RbCuPdF5 (space group Imma) by DFT-r2SCAN → volume per atom 16 Å³ per atom; vs expt.: RbCuPdF5 (Pnma): volume 16.70 Å³/atom (diffraction)
Sn6AsTe3S2 (space group C2/m) by r²SCAN+rVV10 → volume per atom 27 Å³ per atom
MnCoNi₂ (space group P4/mmm) by DFT-r2SCAN → volume per atom 11 Å³ per atom
Rb₃Mn₂I₂Cl₅ (space group I4/mmm) by r²SCAN+U+rVV10 → volume per atom 30 Å³ per atom
Tl₆TeI₂Cl₂ (space group C2/m) by r²SCAN+rVV10 → volume per atom 36 Å³ per atom
SbP₃O₉ (space group Cc) by DFT-r2SCAN → volume per atom 15 Å³ per atom
SbS₂₄Cl₃ (space group R3m) by r²SCAN+rVV10 → volume per atom 26 Å³ per atom
HfCoAs (space group F-43m) by DFT-r2SCAN → volume per atom 16 Å³ per atom